First-principles data

DFT (r2SCAN) gives the (010) face of Mg2Cd2STe3 in Cm (4.4 Å film) a CBM depth below vacuum of 3.13 eV.
HSE12 gives the (110) face of MoNiAu2 in P4mm (5.8 Å film) an E_vac − E_F of 4.55 eV.
DFT (r2SCAN) gives TaNi4Al5 in P4/mmm a lattice parameter along the a axis of 2.853 Å, a c lattice constant of 15.57 Å, a crystallographic density D_x of 7.218 g/cm³, an avg. NN distance r_NN of 2.511 Å and a shortest interatomic distance of 2.468 Å.
DFT-PBEsol predicts that the (10-10) surface of Na3Sr3Sb2Bi in P-62m (7.1 Å film) has a valence band maximum below the vacuum level of 3.04 eV.
DFT-PBEsol predicts that W substituting for Ti in Ti2FeCoSb2 in P-4m2 (1 in 8) has a lattice parameter along the a axis of 4.123 Å, a c lattice constant of 5.826 Å, an average bond length at the dopant site (4 nearest neighbors) of 2.457 Å and a ΔV/V (per-atom volumes) of -0.738 %.
hybrid DFT (HSE06) predicts that the (001) face of PtPd4Cu4 in I4/mmm (5.6 Å film) has an E_vac − E_F of 4.91 eV.
r2SCAN+D3(BJ)-ATM gives a neutral tungsten vacancy (V_{W}) in Ba3WO5Cl2 in P2_1/m (44-atom cell) a M_tot per cell of 2 μB and a max. atomic spin moment m_s of 0.500 μB.
r2SCAN+rVV10 gives a 2D form of gamma-InSe in R3m (1 layer) a CBM depth below vacuum of 4.26 eV. In experiments on InSe (layered, R3m), the electron affinity is 4.45 eV (few layers).
DFT (r2SCAN) predicts that a neutral titanium vacancy (V_{Ti}) (site 2 of 2) in Ti2WNb2C5 in R3m (40-atom cell, from the pure elements) has a defect formation enthalpy ΔH_f of 6.83 eV.
DFT-PBEsol predicts that a slab cut parallel to the (11-20) plane of NbRuCo (about 8 Å thick) has an average DOS within approximately ±0.2 eV of the Fermi level of 0.795 states/eV per atom.
DFT (LDA) gives In4Se3S in Pm a hole effective mass (harmonic mean over directions) of 0.132 m0.
PBEsol+DMFT gives MnAlSi in P4/nmm a largest paramagnetic-state d-shell local moment at long times of 1.741 μB and an instantaneous d-shell moment (maximum over sites) of 2.444 μB.
hybrid DFT (HSE06) gives YAlGe2O7 in C2 a lattice parameter along the a axis of 6.592 Å, a cell parameter along the b axis of 8.425 Å and a c lattice constant of 4.750 Å.
vdW-DF2 gives HfMoGe in Pnma an average DOS within approximately ±0.4 eV of the Fermi level of 0.467 states/eV per atom.
hybrid DFT (HSE06) predicts that the (001) face of CsAuSe3 in C2/c (3.5 Å film) has a theoretical E_gap of 2.75 eV.
DFT (LDA) predicts that a tantalum atom occupying a zirconium lattice site (Ta_{Zr}) in Zr2TiIn in P4/mmm (1 in 16) (remark: doubtful: it includes the strain energy of another functional's geometry) has an energy of substitution of 0.63 eV.
DFT (LDA) gives the (10-10) face of YAuO2 in P6_3/mmc (9.2 Å film) a valence band maximum below the vacuum level of 5.57 eV.
hybrid DFT (HSE06) gives BaNiO3 in P6_3mc a theoretical largest eigenvalue gap in the neighborhood of the Fermi level of 3.224 eV and a theoretical energy gap between occupied and unoccupied states of 3.224 eV.
optPBE-vdW gives the (0001) face of Au in R-3m (14.3 Å film) an E_vac − E_F of 5.41 eV. Measurements on Au (Fm-3m) find a work function of 5.1 eV (photoelectric).
GW (G0W0@r2SCAN) predicts that SnGeSe2Te2 in P1 has a median photon energy of the optical transitions of 4.266 eV.
PET-OMat-S (machine-learned potential) gives the (001) face of CrSbS3 in Pnma (6.3 Å film) a surface formation energy of 0.10 J/m².
hybrid DFT (HSE06) gives the (110) face of Mo5Pt4 in I4/mmm (11.8 Å film) (remark: doubtful: it includes the strain energy of another functional's geometry) a surface formation energy of 2.26 J/m².
BLYP predicts that the (11-20) face of Nb2AuC in R3m (7.8 Å film) has an average DOS within approximately ±0.2 eV of the Fermi level of 0.740 states/eV per atom.
HISS+SOC predicts that the (100) face of BaPdO3 in C2/m (9.7 Å film) has a theoretical E_gap of 4.14 eV.